Simulation summary

compound	space group	case	functional	V/N [Å^3/atom]	observed
ZnSnO2	P4mm	-	vdW-DF-cx	16.4	-
K2NiS2O6	R-3m	-	PBE+U	14.0	-
SnC	R3m, rhombohedral	-	PBEsol	15.9	-
Cd4Mn2O7	Cmce, orthorhombic	-	PBE+U	12.9	-
ScV2CoH6	Amm2, orthorhombic	-	LDA	7.0	-
Pb2SnTiO6	P4mm, tetragonal	biaxially strained by -3% in the (001) plane	PBE	14.8	-
ordered Hf0.75Zr0.25O2	P-4m2, tetragonal	biaxially strained by +2% in the (100) plane	PET-MAD-S 1.6 (machine-learned potential)	11.4	-
CaMgCl4	P-3m1, trigonal	-	r2SCAN+rVV10	24.7	-
Mg2Zn5O7	R3m, rhombohedral	external pressure of 12 GPa	r²SCAN	11.0	-
AgLiNb2O6	R3, rhombohedral	-	SevenNet-0 (machine-learned potential)	12.2	-
LuAuSn	F-43m, cubic	-	WC	23.6	volume = 23.58 Å³/atom (diffraction)
La3LuO6	Cm, monoclinic	-	MACE-MPA-0 (machine-learned potential)	15.8	-